With HSE06@PBE, we obtain for calcium bismuth oxide (CaBiO3) (No. 14) a calculated VBM–CBM gap of 1.50 eV.
Calculations on MgCd3Te4 (Cm) with DFT-LDA yield a calculated VBM–CBM gap of 1.01 eV.
With HSE03, we obtain for perovskite NaMgF3 (No. 62) a calculated VBM–CBM gap of 8.97 eV.
With PBE+D3(BJ), we obtain for TiPt3SSe7 (Pm) (at 1 GPa) a calculated VBM–CBM gap of 0.00 eV.
With GW (G0W0 from PBE), we obtain for scandium nitride (ScN) (No. 194) ((0001) biaxial strain, ε = -0.75%) a calculated VBM–CBM gap of 1.45 eV. In the lab, unstrained ScN (Fm-3m) shows a band gap of 0.9 eV.
With GFN1-xTB (tight binding), we obtain for titanium oxide (TiO2) (No. 62) (remark: doubtful: it relaxed to a cell whose proportions differ from the given one's by over 8%) a calculated VBM–CBM gap of 2.13 eV. When TiO2 (phase not stated) is measured, the band gap is 3.0 eV (298 K).
Calculations on GeF2 (No. 225) with HSE06 hybrid DFT yield a calculated VBM–CBM gap of 5.16 eV.
Calculations on potassium lead bromide (KPbBr3) (No. 221) (external pressure of 2 GPa) with HSEsol yield a calculated VBM–CBM gap of 1.81 eV.
Calculations on intermetallic Co2PdPtCu4 (No. 99) ((001) biaxial strain, ε = +1.5%) with DFT (PBE) yield a calculated VBM–CBM gap of 0.00 eV.
Calculations on C15 MgCu2 (external pressure of 15 GPa) with LAK yield a calculated VBM–CBM gap of 0.00 eV. Experiment gives MgCu2 (Fd-3m) at ambient pressure a band gap of 0 eV (a metal, no gap).
Calculations on MgCd2TeO6 (No. 225) with RPBE yield a calculated VBM–CBM gap of 0.17 eV.
Calculations on HfSnS2Se2 (P3m1) (+2% biaxial strain in the (0001) plane, other dimensions held) with DFT-LDA yield a calculated VBM–CBM gap of 0.26 eV.
Calculations on ilmenite-type LiTaO3 (R-3) with GW (G0W0 from PBEsol) yield a calculated VBM–CBM gap of 6.41 eV. In the lab, LiTaO3 (R3c) shows a band gap of 4.5 eV (UV absorption edge).
With HSE06@PBE, we obtain for K4Li2AsP (No. 38) ((001) biaxial strain, ε = -1.5%) a calculated VBM–CBM gap of 1.44 eV.
Calculations on PbHfO3 (Pm-3m) (on the lattice of PbTiO3) with PBE0 yield a calculated VBM–CBM gap of 4.14 eV. As measured, unstrained PbHfO3 (perovskite, Pbam) has a band gap of 3.4 eV (optical measurement).
Calculations on Sn2HgSeTe2 (No. 164) ((0001) biaxial strain, ε = -1.5%) with rSCAN yield a calculated VBM–CBM gap of 0.00 eV.
Calculations on ZnWO4 (F-43m) with HSE06@PBE yield a calculated VBM–CBM gap of 6.69 eV.
With DFT (PBEsol), we obtain for an isolated sheet of CdBiSbTe4 a calculated VBM–CBM gap of 0.58 eV.
With HSE06@PBE, we obtain for TeSMo2O12 (No. 107) a calculated VBM–CBM gap of 2.71 eV.
With DFT (PBE), we obtain for HfMoCN (No. 156) ((0001) biaxial strain, ε = -1.5%) a calculated VBM–CBM gap of 0.00 eV.
With HSE06@PBE, we obtain for Ge4SSe3 (No. 6) ((001) biaxial strain, ε = +2.4%) a calculated VBM–CBM gap of 1.49 eV. Experiment gives GeS0.25Se0.75 (alloy, Pnma) a band gap of 1.27 eV (nanostructure, diffuse reflectance).
With PBE0, we obtain for potassium manganese hydride (KMnH3) (No. 221) (in the unit cell of RbMnH3) a calculated VBM–CBM gap of 4.07 eV.
Calculations on rhombohedral LaAlO3 with DFT (PBE) yield a calculated VBM–CBM gap of 4.06 eV. In experiments on it, the band gap is 5.6 eV (single crystal, optical measurement).
With optB88-vdW, we obtain for LuScSi2O7 (No. 5) a calculated VBM–CBM gap of 4.79 eV.
With mBJ, we obtain for zinc gallium aluminum oxide (Zn2GaAl3O8) (No. 8) ((010) biaxial strain, ε = -3%) a calculated VBM–CBM gap of 4.16 eV.
Calculations on mercury oxide (Hg2O) (No. 224) with rSCAN yield a calculated VBM–CBM gap of 0.00 eV.
With DFT (PBE), we obtain for intermetallic MnFe2Pt2Ni7 (No. 47) a calculated VBM–CBM gap of 0.00 eV.
Calculations on cubic ZnTe (+3% (001) biaxial strain, out-of-plane dimension fixed) with HSE06@PBE yield a calculated VBM–CBM gap of 1.83 eV. In the lab, unstrained ZnTe (sphalerite, F-43m) shows a band gap of 2.2 eV.
With PBE0@PBE, we obtain for AlB3N4 (No. 115) a calculated VBM–CBM gap of 5.36 eV.
Calculations on IrNiGe2 (Pmn21) (-0.5% biaxial strain in the (001) plane) with DFT (PBE) yield a calculated VBM–CBM gap of 0.00 eV.
Calculations on InGa5PAs5 (Cm) with HSE06@PBE yield a calculated VBM–CBM gap of 0.80 eV.
With GW (G0W0 from PBEsol), we obtain for LiGaO2 (P4/mmm) a calculated VBM–CBM gap of 3.58 eV. As measured, LiGaO2 (Pna21) has a band gap of 5.2 eV.